Computed values

Q: What does HSE03 give for a neutral Ga vacancy (site 6 of 6) in Ga6P5As (Cm) (36-atom cell)?
A: The maximum spin magnetic moment on a single atom is 0.105 Bohr magnetons.

Task: estimate the r2SCAN meta-GGA result for N replacing O ($\mathrm{N_{O}}$) (site 3 of 3) in orthorhombic Sn$_3$HfO$_8$ (C222) (12.5% N) (remark: doubtful).
Answer: maximum spin magnetic moment on a single atom 0.630 Bohr magnetons

Q: What does DFT-LDA give for monoclinic ordered MnSe$_{0.5}$Te$_{0.5}$ (Cm)?
A: The maximum spin magnetic moment on a single atom is 4.229 Bohr magnetons.

Q: What does HSE06 hybrid DFT give for delafossite NiAgO$_2$ (R-3m)?
A: The maximum spin magnetic moment on a single atom is 1.208 Bohr magnetons.
Measurements on NiAgO2 (2H delafossite, charge-ordered tripled cell, P6322) find an ordered moment of 1.552 μB (for Ni, 4 K, neutron powder diffraction).

Q: What does WC give for ilmenite-type MnGeO$_3$ (R-3)?
A: The maximum spin magnetic moment on a single atom is 4.405 Bohr magnetons.
Experimentally, it has an ordered moment of 4.6 μB (for Mn, 4.2 K, time-of-flight neutron powder diffraction).

Q: What does r2SCAN meta-GGA give for Ba2H6CoO6 (P21/c)?
A: The maximum spin magnetic moment on a single atom is 2.527 Bohr magnetons.

Q: What does DFT (PBE) give for a neutral Cu vacancy in delafossite CuRhO2 (R-3m) (under +3% of biaxial strain in the (0001) plane, 28-atom cell)?
A: The maximum spin magnetic moment on a single atom is 0.104 Bohr magnetons.

Task: estimate the DFT (PBEsol) result for the (110) surface of FeMn (Pm-3m) (5.9 Å film) (remark: doubtful: two programs disagree under PBEsol).
Answer: maximum spin magnetic moment on a single atom 1.987 Bohr magnetons

Q: What does PBE+U give for MgFeF4 (Cmmm)?
A: The maximum spin magnetic moment on a single atom is 3.622 Bohr magnetons.

Q: What does DFT (PBE) give for a (001)-oriented cubic NiO surface (Fm-3m) (4.1 Å film) (remark: not the ground state)?
A: The maximum spin magnetic moment on a single atom is 1.363 Bohr magnetons.

Task: estimate the DFT (PBE) result for Ni2GeO4 (Fd-3m).
Answer: maximum spin magnetic moment on a single atom 1.564 Bohr magnetons
Experiment gives it an ordered moment of 2.2 μB (spinel, for Ni, neutron diffraction).

Q: What does DFT-LDA give for trigonal NbMnBr$_6$ (P-31m)?
A: The maximum spin magnetic moment on a single atom is 4.021 Bohr magnetons.